Simulation summary

DFT-r2SCAN run on Cs2PbSnBi2 in P212121 finished: shear modulus = 4 GPa, Young's modulus = 11 GPa
DFT-r2SCAN run on MgB2C2 in Pbcn finished: shear modulus = 111 GPa, Young's modulus = 272 GPa
DFT-HSE06 run on C-type Y2O3, temperature: 300 finished: lattice thermal conductivity in its best direction at 300 K by the Boltzmann equation in HSE06 = 12.93 W/(m K), mean lattice thermal conductivity with one isotope of each element at 300 K by the Boltzmann equation in HSE06 = 13.02 W/(m K), share of the heat-carrying phonons' scattering that is by four-phonon collisions at 300 K by the Boltzmann equation in HSE06 = 2.0 %, free path beyond which half of the heat is carried at 300 K by the Boltzmann equation in HSE06 = 126.2 nm, lattice thermal conductivity along a at 300 K by the Boltzmann equation in HSE06 = 12.93 W/(m K), lattice thermal conductivity along b at 300 K by the Boltzmann equation in HSE06 = 12.93 W/(m K) [experiment: thermal conductivity = 13.5 W/(m K) (cubic, single crystal, 300 K)]
DFT-r2SCAN run on YNiAl4Si2 in R-3m finished: net magnetic moment = 0.00 μB per atom
DFT-HSE06 run on LiGeAsO5 in P-1 finished: calculated least direct gap = 5.30 eV
r2SCAN+U run on MgVO3 in P-1 finished: volume = 10.0 Å³ per atom [experiment: MgVO3 (Cmmm): volume = 13.88 Å³/atom (diffraction)]
DFT-HSE06 run on Cu4CdZnO8 in I-4 finished: calculated band gap = 1.83 eV
DFT-HSE06 run on LaZnSiH in P3m1 finished: calculated least direct gap = 1.25 eV, density = 5.69 g/cm³, energy above competing phases = -56 meV/atom
r2SCAN+rVV10 run on LiVS2 in P63/mmc (remark: without LO-TO splitting) finished: highest zone-center phonon frequency = 463 cm⁻¹
DFT-r2SCAN run on ScWC2 in P63/mmc finished: ratio of the second-greatest to the greatest of the three principal plasma energies = 1, share of sunlight that a flat surface absorbs = 55 %, transmittance of daylight through a film 10 nm thick = 41 %, plasmonic quality −ε1/ε2 at 633 nm = 0.00, reflectance at 633 nm = 39 %, contrast of the reflectance between polarisations at 633 nm = 3 points
r2SCAN's bands fitted to HSE06's (with spin-orbit coupling) run on SnSe2 in I-42d, temperature: 900, bands: hse06, carriers: holes, doping: 19 finished: band gap of the bands used, in HSE06 with spin-orbit coupling = 2.18 eV
r2SCAN+rVV10 run on InSe in Pnnm finished: calculated band gap = 0.89 eV [experiment: InSe (rhombohedral, R3m): band gap = 1.32 eV (indirect)]